Simulation summary

| Compound | Space group | Case | expt. | Method | Remark | Result |
|---|---|---|---|---|---|---|
| RbB3S5 | P1 | - | - | PET-OMat-S (machine-learned potential) | - | compression modulus 20 GPa |
| Cr2ZrS4 | C2/m | FM | - | DFT (r2SCAN) | - | lattice parameter along the a axis 13.43 Å; b lattice parameter 3.526 Å; length of lattice vector c 6.195 Å; crystallographic density D_x 4.120 g cm⁻³; average distance from each atom to its closest neighbor 2.444 Å; β (conventional cell) 117.3 degrees |
| CaGaAsO | P63mc | +1.5% shear, axes [0001] and [1-100] | - | SCAN+rVV10 | - | calculated direct gap E_g,dir 1.906 eV |
| GeSeTe | - | two-dimensional (2D) nanosheet, under an in-plane biaxial strain of -0.5% | - | HSE12s | - | work function Φ 5.4 eV |
| Ta3Cr2Mo4 | P-3m1 | +0.75% uniaxial strain along [1-100] | - | DFT (PBEsol) | - | near-Fermi-level density of states (DOS, window half-width ≈ 0.2 eV) 0.581 states/eV per atom; strain energy 0.586 meV per atom; applied uniaxial stress (σ > 0 for tension) 1.681 GPa |
| Ti4NbGa3 | I4/mmm | - | - | LAK | - | volume per atom 17 Å3/atom |
| MgB2GeO6 | R-3 | - | - | hybrid DFT (HSE06) | - | lattice parameter along the a axis 4.569 Å; length of lattice vector c 14.42 Å; crystallographic density D_x 4.099 g cm⁻³; average distance from each atom to its closest neighbor 1.501 Å |
| Hf3Mn2Ag | P4/mmm | under 15 GPa | - | OFR2 | - | volume per atom 15 Å3/atom |
| CoNi3Cu2 | P3m1 | - | - | EAM (force field) | without LO-TO splitting | highest optical phonon frequency at Γ 311 cm⁻¹ |
| Ti3NbCoAl5 | P4mm | uniaxial [001] strain of -1% | - | r2SCAN-L | - | near-Fermi-level density of states (DOS, window half-width ≈ 0.2 eV) 0.732 states/eV per atom |
| HgMg2ZnTe4 | Pmm2 | - | - | MS1 | - | volume per atom 33 Å3/atom |
| Be2CdZn2Se5 | I-4m2 | - | - | r2SCAN0 | - | calculated direct gap E_g,dir 3.561 eV |
| Mg4NiPtS8 | C2/m | uniaxial [100] strain of -1.6% | - | DFT-LDA | doubtful: the average over energy may be far from the value at the Fermi level itself, and can even change the other way | near-Fermi-level density of states (DOS, window half-width ≈ 0.4 eV) 0.418 states/eV per atom |
| UPd2Si2 | I4/mmm | - | volume 17.67 Å³/atom (diffraction) | PET-OMat-S (machine-learned potential) | - | volume per atom 17 Å3/atom |
| SrAl2SnO6 | P4/mmm | - | - | SevenNet-l3i5 (machine-learned potential) | - | heat of formation -2.3 eV atom⁻¹ |
| Pb4HgSe5 | I4/mmm | - | - | DFT (r2SCAN) | - | near-Fermi-level density of states (DOS, window half-width ≈ 0.2 eV) 0.058 states/eV per atom |
| Mg4GaPb | R-3m | - | - | BEEF-vdW | - | near-Fermi-level density of states (DOS, window half-width ≈ 0.4 eV) 0.354 states/eV per atom |
| AlP | P63/mmc | - | - | hybrid DFT (HSE06) | - | volume per atom 20 Å3/atom |
| VInSbF6 | P3 | spins up-up-down | - | r2SCAN+rVV10 | - | highest spin magnetic moment among all atomic sites 2.659 μ_B; total energy difference ΔE relative to the FM-initialised state -0.329 meV per V atom |
| Zr3Nb5Si8 | Pm | - | - | WC | - | near-Fermi-level density of states (DOS, window half-width ≈ 0.4 eV) 0.497 states/eV per atom |
| Ba2WO5 | Pnma | - | - | DFT (PBEsol) | - | volume per atom 15 Å3/atom |
| MnCoCdSi | P4mm | +3.6% (100) biaxial strain, out-of-plane dimension fixed | - | DFT (PBEsol) | - | average distance from each atom to its closest neighbor 2.476 Å; d_min(Co–first shell) 2.319 Å; maximum distance from Co to its first-shell neighbors 2.319 Å |
| YPb2TaO6 | I4/m | under 6 GPa | - | hybrid DFT (HSE06) | - | volume per atom 14 Å3/atom |
| BaCu2O3 | Cmmm | - | - | DFT (PBEsol) | - | near-Fermi-level density of states (DOS, window half-width ≈ 0.4 eV) 0.296 states/eV per atom |
| B5P2BiSb2 | R3m | - | - | SevenNet-0 (machine-learned potential) | - | heat of formation 0.3 eV atom⁻¹ |
| B2 TiAu | Pm-3m | at 2.5 GPa | TiAu (Pm-3m) at ambient pressure: volume 17.23 Å³/atom (diffraction) | DFT (PBEsol) | - | volume per atom 16 Å3/atom |
| MgHfPtZn | P42/mmc | - | - | DFT (r2SCAN) | - | heat of formation -0.6 eV atom⁻¹ |
| C14H14PtO16 | P-1 | - | - | DFT-LDA | - | calculated VBM–CBM gap 1.6 eV |
| Hg4P6N12S | I-43m | - | - | B3LYP | - | calculated VBM–CBM gap 3.7 eV |
| C8H6N2O2S4 | P-1 | - | - | rVV10 | - | average electron effective mass 0.93 m₀ |
| TiMo7 | Cmmm | - | - | DFT-LDA | - | near-Fermi-level density of states (DOS, window half-width ≈ 0.2 eV) 0.719 states/eV per atom |
| CrAs2 (chromium diarsenide) | Pnnm | - | - | DFT (r2SCAN) | not the ground state | heat of formation -0.2 eV atom⁻¹ |